With PBEsol, we obtain for Ca2 Cr1 O4 (space group I4/mmm, no. 139) a formation energy from the elements of -2.7 eV per atom.

With BEEF-vdW, we obtain for Co1 Ga1 S8 W4 (space group F4̄3m, no. 216) (remark: doubtful: it includes the strain energy of another functional's geometry) a formation energy from the elements of -0.5 eV per atom.

Calculations on K2 Mn1 Se2 (space group Ibam, no. 72) with r2SCAN+rVV10 (remark: not the ground state; doubtful: it includes the strain energy of another functional's geometry) yield a formation energy from the elements of -1.3 eV per atom.

Calculations on Mg2 O4 Pb1 (space group C2/m, no. 12) with r2SCAN yield a formation energy from the elements of -2.1 eV per atom.

Calculations on Ga6 O1 (space group R3̄m, no. 166) with HSE06 yield a formation energy from the elements of -0.3 eV per atom.

With LDA, we obtain for Ba1 Cu2 Nb2 O7 (space group I4/mmm, no. 139) a formation energy from the elements of -2.5 eV per atom.

With r2SCAN+rVV10, we obtain for VPt3 (space group Pm-3m) a formation energy from the elements of -0.5 eV per atom. Measurements on VPt3 (I4/mmm) find a formation enthalpy of -110 kJ/mol, or -0.284 eV/atom (direct synthesis calorimetry at 1473 K).

With HSE06, we obtain for C1 O8 Si3 (space group C2, no. 5) a formation energy from the elements of -2.4 eV per atom.

With HSE06, we obtain for Bi2 Ge2 Te5 (space group P1, no. 1) (P1-type order, 61% pairs of dissimilar atoms) a formation energy from the elements of -0.1 eV per atom. Experimentally, Bi2 Ge2 Te5 (P-3m1) has a formation enthalpy of -210 kJ/mol (powder, 298 K, EMF of concentration cells).

With SevenNet-l3i5 (machine-learned potential), we obtain for Co2 Mn1 Ni1 (space group I4̄m2, no. 119) a formation energy from the elements of 0.0 eV per atom.

Calculations on Ge1 Se1 Sn1 Te1 (space group R3m, no. 160) with rVV10 yield a formation energy from the elements of -0.3 eV per atom.

Calculations on Ni2 Pd1 Sc3 (space group P4/mmm, no. 123) with MACE-MPA-0 (machine-learned potential) yield a formation energy from the elements of -0.6 eV per atom.